When anti-CdCl2-type Cs$_2$O (+2.4% biaxial strain in the (0001) plane) is calculated with DFT (r2SCAN), the E$_{strained}$ − E$_{unstrained}$ is 2.939 meV/atom and the average in-plane stress (tensile positive) is 0.554 GPa.
When Ca2ScNbO6 (space group P4/mmm) is calculated with hybrid DFT (HSE06), the theoretical min. direct gap is 2.751 eV.
We ran DFT-LDA on Mg$_3$O$_5$Zn$_2$ (space group R$\bar{3}$m, #166) and found that its harmonic average of the effective mass of holes over crystal directions is 1.176 mₑ.
We ran PBE+U on Gd3Pt8Sn3 (space group Pnnm) and found that its lattice constant a is 9.419 Å, its lattice parameter b is 13.27 Å and its cell length c is 4.538 Å.
As measured, O2Si (α) has a formation enthalpy of -910.7 kJ/mol, or -3.146 eV/atom (single crystal, 298.15 K, calorimetry). We ran DFT (r2SCAN) on high tridymite (O$_2$Si) (remark: doubtful: it includes the strain energy of another functional's geometry) and found that its ΔH$_f$ is -2.91 eV per atom.
Measurements on CrSi2 (P6222) find a band gap of 0.35 eV. When CrSi$_2$ (space group Fm$\bar{3}$m, #225) is calculated with PW91, the theoretical energy band gap is 0.00 eV.
When InO$_6$Pb$_2$V (space group Pmm2, #25) (+1% biaxial strain in the (001) plane) is calculated with rev-vdW-DF2, the lattice constant a is 3.823 Å, the lattice parameter b is 7.688 Å, the cell length c is 5.021 Å, the mass density is 7.608 g/cm3, the average distance from each atom to its closest neighbor is 1.983 Å and the shortest O nearest-neighbour distance is 1.655 Å.
We ran DFT (PBE) on CdMgO$_4$Zn$_2$ (space group P3m1, #156) (-2% uniaxial strain along [11-20]) and found that its lattice constant a is 3.365 Å, its cell length c is 11.03 Å, its mass density is 5.161 g/cm3, its average distance from each atom to its closest neighbor is 2.014 Å, its shortest Zn nearest-neighbour distance is 1.987 Å and its d$_{max}$ from Zn to its first coordination shell is 2.031 Å.